First-principles data

antiperovskite potassium auride oxide was studied in PBEsol, where its lowest q = 0 optical phonon frequency ν_opt (minus sign if imaginary) equals 45.57 1/cm. tetragonal lithium indate (+1% equibiaxial strain in (001)) was studied in PBE, where its computed VBM–CBM gap equals 2.04 eV. In experiments on LiInO2 (I41/amd), the optical gap is 4.0 eV (from a Tauc plot, at an unstated temperature, by diffuse reflectance, on a powder). Within PBE, BeMoO4 (I-4) (remark: doubtful) is found to have a CBM effective mass of 3.30 mₑ. AuAg2Sn (P-6m2, no. 187) was studied in r2SCAN, where its B0 equals 85 GPa. Within PBEsol, WMoGe (R3m) is found to have a ΘD (elastic) of 263.1 K. Within r2SCAN, HfRuPtSi2 (I-4m2) is found to have a computed VBM–CBM gap of 0.00 eV. HfNbC2 (P4/nmm, no. 129) (superlattice, 2/2 stacking) was studied in PBEsol, where its average DOS within approximately ±0.4 eV of the Fermi level equals 0.304 states/eV per atom, its G_VRH equals 205.6 GPa, its Hill-averaged Young's modulus equals 496.1 GPa, its Poisson's ratio (Voigt–Reuss–Hill average) equals 0.206, its longitudinal acoustic velocity (polycrystalline average) equals 7.248 km s⁻¹ and its vt (polycrystal) equals 4.408 km s⁻¹. Within HSE06, rock-salt LiCl (Fm-3m) (at 5 GPa) is found to have a computed VBM–CBM gap of 8.24 eV. In experiments on LiCl (NaCl structure, Fm-3m) at ambient pressure, the band gap is 9.4 eV.